DFT results

When unstrained ZrV2 (Fd-3m) is measured, the volume is 17.15 Å³/atom (diffraction). At the DFT (PBEsol) level, C15 ZrV2 (-1.2% biaxial strain in the (001) plane) shows a volume per atom of 15.8 Å³ per atom.
At the DFT (PBEsol) level, corundum-type Mg4Ta2O9 (space group No. 165) (+2.4% biaxial strain in the (11-20) plane, other dimensions held) shows an electron effective mass m* of 1.20 mₑ.
As measured, unstrained ZnO (P63mc) has a highest zone-centre phonon of 551.7 cm⁻¹ (single crystal, 10 K, inelastic neutron scattering). At the DFT (PBEsol) level, ZnO (space group No. 216) (-1.5% uniaxial strain along [111]) (remark: without LO-TO splitting) shows an ω_max(Γ) of 390 cm-1.
At the DFT (PBE) level, NaLiSe (space group No. 216) (-1.5% biaxial strain in the (001) plane) (remark: without LO-TO splitting) shows an ω_max(Γ) of 248 cm-1.
According to DFT (PBEsol), Cd2AsCl (space group R3m) (+0.8% biaxial strain in the (0001) plane) has a lowest q = 0 optical phonon frequency ν_opt (minus sign if imaginary) of 27.31 cm-1.
At the HSE06@PBE level, Hf2SnSiO8 (space group No. 119) (+2% biaxial strain in the (100) plane) shows a theoretical minimum direct band gap of 4.743 eV.
In experiments on SiO2 (P3221), the volume is 12.55 Å³/atom (diffraction). At the vdW-DF level, SiO2 (space group No. 141) shows a volume per atom of 9.1 Å³ per atom.
In the lab, CoSe (P63/mmc) at ambient pressure shows a volume of 15.12 Å³/atom (diffraction). At the LAK level, CoSe (space group No. 194) (at 2 GPa) shows a volume per atom of 15.1 Å³ per atom.
According to DFT (PBE), GaIn3O6 (space group No. 8) (+2.4% biaxial strain in the (001) plane, other dimensions held) has an E_strain of 8.874 meV atom⁻¹ and an average of the two in-plane principal stresses (tension taken as positive) of 4.523 GPa.
When unstrained Ni3S4 (Fd-3m) is measured, the volume is 16.05 Å³/atom (diffraction). At the SevenNet-l3i5 (machine-learned potential) level, Ni3S4 (space group Fd-3m) (-2.4% biaxial strain in the (001) plane) shows a volume per atom of 14.6 Å³ per atom.
At the PET-OMAD-S (machine-learned potential) level, InSb (space group Immm) (-1% biaxial strain in the (100) plane) shows an E_strain of 1.534 meV atom⁻¹ and an average of the two in-plane principal stresses (tension taken as positive) of -0.932 GPa.
According to HSE06 hybrid DFT, Al2AsSb (space group No. 115) (-3% uniaxial strain along [100], other dimensions held) has a theoretical minimum direct band gap of 1.204 eV.
According to rVV10, SrSnBr4 (space group No. 129) has a theoretical minimum direct band gap of 2.632 eV.
According to DFT (PBE), Bi2S2Te (space group I41md) has a m_h* (harmonic average over directions) of 1.725 mₑ.
At the r2SCAN meta-GGA level, Pb2HfTiO6 (space group I4mm) (remark: doubtful) shows an electron effective mass m* of 0.96 mₑ.
In experiments on WO3 (phase not stated), the Debye temperature is 380 K (1 to 55 K, calorimetric, heat capacity). According to PET-OMAD-S (machine-learned potential), h-WO3 (space group No. 191) has a Debye temperature from elastic constants of 557.5 K.